Lattice constant c, by material and method

La3TiBi5 (P63/mcm). Calculations give 6.474 Å with r²SCAN. Experiment gives 6.464 Å (293 K, X-ray powder diffraction).

GdCuAs2 (P4/nmm). Calculations give 9.946 Å with GGA-PBE. Measurements give 9.939 Å (powder X-ray diffraction).

SrCd2Sb2 (P-3m1). Calculations give 7.857 Å with HSE, 7.878 Å with PBE0, 8.038 Å with LAK, 7.885 Å with r²SCAN, 7.828 Å with optB88-vdW, 7.893 Å with GGA-PBE, 7.791 Å with rev-vdW-DF2 and 7.622 Å with DFT-LDA. In the lab it is 7.822 Å (diffraction).

LuAg4 (I4/m). Calculations give 4.146 Å with r²SCAN. Experiment gives 4.158 Å (diffraction).

ErNi4B (P6/mmm). Calculations give 6.934 Å with GGA-PBE. In the lab it is 6.937 Å (298 K), 6.932 Å (295 K, powder XRD) and 6.936 Å (298 K).

layered LiCoO2 (R-3m). Calculations give 13.54 Å with DFT-LDA, 14 Å with PBE0, 14 Å with HSE, 14.01 Å with GGA-PBE, 14.23 Å with vdW-DF2, 13.87 Å with HSEsol, 13.87 Å with r2SCAN+rVV10 and 13.8 Å with GGA-PBEsol. Experiment gives 14.053 Å (layered rhombohedral, hexagonal setting, powder XRD).

Zr2Al (I4/mcm). Calculations give 5.378 Å with GGA-PBE, 5.319 Å with GGA-PBEsol and 5.408 Å with r²SCAN. Experiment gives 5.501 Å (powder, X-ray diffraction).

NdGa6 (P4/nbm). Calculations give 7.645 Å with GGA-PBEsol. In the lab it is 7.608 Å (Ga6Pu type).

Wells' salt (CsAuCl3). Calculations give 11.29 Å with GGA-PBE. Experiment gives 10.87 Å (tetragonal perovskite superlattice), 10.89 Å (K7_6) and 10.88 Å (tetragonal distorted perovskite, powder X-ray diffraction).

(NH4)6Sb4(SO4)3F12 (P3). Calculations give 7.565 Å with revPBE+D3, 7.508 Å with r²SCAN, 7.299 Å with DFT-LDA, 7.497 Å with r2SCANh, 7.48 Å with GGA-PBEsol, 7.475 Å with HSE06+D3, 7.44 Å with HSEsol and 7.479 Å with r2SCAN0. In the lab it is 7.543 Å (trigonal, single crystal, 298 K, X-ray diffraction) and 7.514 Å (trigonal, single crystal, 153 K, X-ray diffraction).

chalcopyrite CdGeAs2 (I-42d). Calculations give 11.29 Å with revTPSS, 11.31 Å with HSE, 11.3 Å with r²SCAN, 11.37 Å with vdW-DF3-opt2, 11.31 Å with PBE0, 11.48 Å with GGA-PBE, 11.22 Å with DFT-LDA and 11.25 Å with OFR2. Experiment gives 11.217 Å (chalcopyrite, 298 K), 11.215 Å (tetragonal chalcopyrite, high-resolution XRD), 11.22 Å and 11.213 Å.

ZnI2 (P-3m1). Calculations give 6.744 Å with rev-vdW-DF2 and 6.966 Å with HSE06+D3. Experiment gives 6.54 Å (CdI2 type).